Crystal & Space group & Functional & Lattice parameter a [Å] & experiment \\
\hline
B2 RuAl & Pm-3m & vdW-DF2 & 3.057 & a = 2.992 Å (diffraction) \\